1. monoclinic Hf2Ta3Bi4 [Cm]: PBEsol mean atomic volume 22.8 Å^3/atom
2. SrTiV2O8 [C2/m]: HSE06 mean atomic volume 14.6 Å^3/atom
3. cubic ZrPdCuIn [F-43m]: LDA mean atomic volume 16.2 Å^3/atom
4. GaAlPSb [P2/m]: PBEsol mean atomic volume 24.8 Å^3/atom
5. tetragonal LiLa2CuO2S2 [P-4m2]: PBEsol mean atomic volume 16.5 Å^3/atom
6. hexagonal Ba3Mg3In2Ga [P-62m]: r2SCAN+SOC mean atomic volume 32.7 Å^3/atom
7. rhombohedral AsSnPS6 [R3]: r2SCAN mean atomic volume 20.7 Å^3/atom
8. cubic Rb3RhH6 [Fm-3m], external pressure of 3 GPa: HSE06 mean atomic volume 15.0 Å^3/atom
9. K2TaBr6 [Fm-3m], +0.75% biaxial strain in the (001) plane: PBEsol mean atomic volume 30.9 Å^3/atom
10. monoclinic La6AgAuO12 [C2/m], biaxial ε∥ = -3%, (001) plane: HSE06 mean atomic volume 15.0 Å^3/atom
11. monoclinic PbZrO3 (lead zirconium oxide) [P21/m]: r2SCAN mean atomic volume 14.0 Å^3/atom; vs lab value: PbZrO3 (Pbam): volume = 14.25 Å³/atom (300 K, diffraction)
12. orthorhombic Al3BAs3Sb [Amm2], -3% strain applied along the [001] axis: HSE06 mean atomic volume 21.5 Å^3/atom